DFT results

- ThNi2Ge2 (I4/mmm), Sb_Ge, doped with 25% antimony, biaxially strained by +0.75% in the ordered crystal's own (001) plane: r2SCAN electronic DOS in a window of about ±0.4 eV centered on the Fermi energy 0.487 states/eV per atom
- TlInP2S7 (C2): PBE E_form -0.37 eV per atom
- Au2CdHfSn2 (R3m), Sb_Sn (10-fold site), 1/8 substitution: PBE cell parameter a 4.598 Å, lattice constant c 23.40 Å, mean distance between the dopant and its 10 nearest neighbours 3.157 Å, relative change in volume per atom 0.792 %
- YLuTa2O8 (P2), Li_i^0, supercell size: 24 atoms, reference: pure elements: PBEsol (remark: doubtful: it includes the strain energy of another functional's geometry) formation energy 0.57 eV
- rhombohedral AlF3, Vac_F^0, F-rich case, periodic cell with 32 atoms: WC (remark: doubtful: it includes the strain energy of another functional's geometry) formation energy 6.88 eV
- HfS2, Vac_S^0 in a sheet, 36 atoms/cell: HSE06 (remark: doubtful: the step to a band edge, which was taken from another method's bands, may not hold here) ionisation energy 4.91 eV
- chalcopyrite AgInS2: PBE cell parameter a 5.926 Å, lattice constant c 11.50 Å, mass density 4.720 g/cm3, mean nearest-neighbour (NN) spacing 2.525 Å, smallest interatomic separation 2.509 Å; vs experimental value: a = 5.828, c = 11.19 Å (chalcopyrite, 298 K, low-temperature form), density = 5 g/cm³ (chalcopyrite, low-temperature form)
- CrAlB3 (Cm), (010) surface, t_film = 8.8 Å: r2SCAN (remark: doubtful: it includes the strain energy of another functional's geometry) γ_surf 2.52 J/m^2
- Ge2Si (P3m1), (11-20) surface, 4.0 Å thick hydrogen-passivated film: PBEsol E_vac − E_CBM 2.88 eV
- sinoite (Si2N2O), (010) surface, t_film = 5.5 Å: PBE0@PBE theoretical energy gap 4.70 eV
- In2GaP3 (I-4m2), (100) surface, 10.1 Å film: PBEsol E_vac − E_CBM 4.28 eV
- In2AlNSb2 (P3m1), Vac_In^0 (3-fold site), 24 atoms/cell: PBEsol electronic DOS in a window of about ±0.4 eV centered on the Fermi energy 0.307 states/eV per atom
- α-WP2, (100) surface, t_film = 11.1 Å: PW91 electronic DOS in a window of about ±0.2 eV centered on the Fermi energy 0.417 states/eV per atom
- RuCoSi2 (P4/mmm), (110) surface, t_film = 8.1 Å: PBEsol vacuum work function 4.79 eV
- MgZnSSe (P3m1): PBEsol highest Γ-point phonon frequency of the simulation cell 357.3 cm^-1
- monoclinic MgWO4, (010) surface, t_film = 11.5 Å: PBE E_vac − E_CBM 3.47 eV
- NiFe (R-3m): PBEsol volume 10.8 A^3/atom; vs experimental value: NiFe (P4/mmm): volume = 11.49 Å³/atom (diffraction)
- NbAl5 (P6322), (10-10) surface, t_film = 13.0 Å: r2SCAN vacuum work function 3.95 eV
- Zr4PtPd3Si2Ge2 (Pm): PET-OMat-S (machine-learned potential) bulk modulus K 155 GPa
- PbBi2Te4, two-dimensional crystal: r2SCAN average electron effective mass 0.11 mₑ
- AuAg2 (P-3m1), (10-11) surface, t_film = 7.2 Å: PBEsol electronic DOS in a window of about ±0.2 eV centered on the Fermi energy 0.338 states/eV per atom
- cubic double perovskite Ba2YNbO6, (110) surface, t_film = 12.0 Å: HSE06@PBE theoretical energy gap 3.91 eV; vs experimental value: bulk Ba2YNbO6 (Fm-3m): band gap = 3.8 eV (powder, diffuse reflectance)
- Sn2Ge2Se3Te (Pm), two-dimensional crystal, 1 monolayer: rev-vdW-DF2 E_form -0.24 eV per atom
- InBTeF4 (F-43m), (110) surface, t_film = 5.4 Å: r2SCAN+SOC (remark: doubtful: the cells may differ in a second way, such as a distortion that only some of them made, so their differences needn't come from the stated change) ionisation energy 8.11 eV
- TaNb2V2N5 (P3m1), Cr_V (site 2 of 2), 16.7% Cr doping: PBEsol (remark: doubtful: the average over energy may be far from the value at the Fermi level itself, and can even change the other way) electronic DOS in a window of about ±0.4 eV centered on the Fermi energy 0.188 states/eV per atom
- Cs2SnGeBrCl5 (Pmmm): PET-OMat-S (machine-learned potential) bulk modulus K 24 GPa
- FeNiO2 (P4/mmm): revTPSS (remark: doubtful: it includes the strain energy of another functional's geometry) energy relative to the composition-weighted average of FeO and NiO in their Fm-3m forms 20.20 meV atom⁻¹
- Ga5AlN4As2 (P3m1), Al_i^0, 36 atoms/cell: SCAN theoretical energy gap between occupied and unoccupied states 0.000 eV
- Ba2ZrTiO6 (Fm-3m), Ta_Zr, 1/4 substitution: PBE (remark: doubtful) total spin magnetic moment of the cell 0.330 Bohr magnetons, maximum site-projected spin moment 0.116 Bohr magnetons
- Cs3Rb3Cl3IBr2 (Cmm2), Rb_i^0, supercell size: 36 atoms, reference: pure elements: PBEsol+D3(BJ) (remark: doubtful: it includes the strain energy of another functional's geometry) formation energy 2.58 eV
- Sr2ZrSnO6 (P4/mbm), (100) surface, t_film = 8.7 Å: rev-vdW-DF2 (remark: doubtful: it includes the strain energy of another functional's geometry) γ_surf 1.31 J/m^2
- Pt (Fm-3m): PBE electronic DOS in a window of about ±0.2 eV centered on the Fermi energy 1.883 states/eV per atom, mean Fermi velocity ⟨v_F⟩ 4.063 10⁵ m/s